First-principles data

We ran PET-MAD-S 1.6 (machine-learned potential) on GeTa2C2Sn [I-4m2] (remark: doubtful: it relaxed to a cell whose proportions differ from the given one's by over 8%) and found that its volume per atom is 17.8 Å^3/atom.
When C4Cl3CoO4Si [R3] (+1.5% axial strain in the [11-20] direction) is calculated with LDA, the calculated direct band gap is 3.829 eV.
When β-BeO (+3% (100) biaxial strain, out-of-plane dimension fixed) is calculated with PET-MAD-S 1.6+D3(BJ) (machine-learned potential), the strain energy is 19.37 meV atom⁻¹ and the average in-plane stress (tensile positive) is 13.96 GPa.
When BiTaO4 [Cmcm] is calculated with PET-MAD-S 1.6 (machine-learned potential), the volume per atom is 17.6 Å^3/atom. Experimentally, BiTaO4 (Pnna) has a volume of 13.72 Å³/atom (diffraction).
When Ag2S3 [Fdd2] is calculated with HSE06, the calculated band-gap energy is 1.95 eV.
When Sn3S3Se2Te [P3m1] (+0.8% equibiaxial strain in (0001)) is calculated with HSE06+D3(BJ), the calculated band-gap energy is 0.00 eV.
When InGaAlN3 [I4mm] is calculated with PET-MAD-S 1.6 (machine-learned potential), the polycrystalline shear modulus in the Voigt-Reuss-Hill approximation is 103.3 GPa, the Young's modulus E in the Hill approximation is 262.8 GPa, the elastic constant C11 is 523.0 GPa, the elastic constant C12 is 45.92 GPa, the elastic constant C13 is 116.3 GPa and the elastic constant C33 is 222.1 GPa.
When CSi7 [R-3m] is calculated with vdW-DF2, the density of states N(E) averaged over approximately E_F ± 0.4 eV is 0.093 states/eV per atom.
When Pb3Sn2HgTe6 [C2/m] is calculated with BEEF-vdW (remark: doubtful: it includes the strain energy of another functional's geometry), the E_f is -0.27 eV atom⁻¹.
When Fr2NiF6 [Fm-3m] (+1.5% equibiaxial strain in (001)) is calculated with BEEF-vdW, the hole effective mass (harmonic mean over directions) is 4.143 m0.
We ran PBEsol on Na2Mn3Cl8 [R-3m] (120° spin structure) and found that its maximum atom-resolved spin moment is 4.303 Bohr magnetons and its energy relative to the ferromagnetically initialized state is -14.98 meV per Mn atom.
We ran r2SCAN on Ta3TiC4 [Pm-3m] and found that its density of states N(E) averaged over approximately E_F ± 0.2 eV is 0.290 states/eV per atom.
We ran r2SCAN on Ag7Cu [R-3m] (-1% equibiaxial strain in (0001)) and found that its a-axis length is 2.856 angstrom, its cell length c is 55.95 angstrom, its density is 10.32 g/cm^3, its average nearest-neighbor distance ⟨d_NN⟩ is 2.792 angstrom, its minimum distance from Cu to its nearest neighbors is 2.687 angstrom and its maximum first-shell Cu–neighbour separation r_max is 2.856 angstrom.
When CaSiOSe2 [P212121] is calculated with HSE06, the E_f is -1.88 eV atom⁻¹.
We ran r2SCAN on Mn2CoPd9 [I4/mmm] (I4/mmm ordering, 67% unlike pairs) and found that its magnetization M is 1.07 μB per atom.
When CrPd2Zn6 [C2/m] is calculated with vdW-DF-C09, the magnetization M is 0.42 μB per atom.